{"formula": "HgCl", "sg": "I4/mmm", "case": "on the r2SCAN+rVV10 structure", "xc": "LC-ωPBE", "calculated E_g (direct) [eV]": 8.84}
{"formula": "LaVO4", "sg": "P21/c", "xc": "DFT-LDA", "calculated bandgap [eV]": 3.6, "experiment": "band gap 3.4 eV (monoclinic monazite, powder, 300 K, diffuse reflectance)"}
{"formula": "skutterudite iridium triantimonide", "xc": "vdW-DF-cx", "volume [Å³ per atom]": 25, "experiment": "volume 24.73 Å³/atom (diffraction)"}
{"formula": "rock-salt calcium sulfide", "sg": "Fm3̄m", "xc": "vdW-DF-cx", "volume [Å³ per atom]": 22, "experiment": "volume 23.03 Å³/atom (diffraction)"}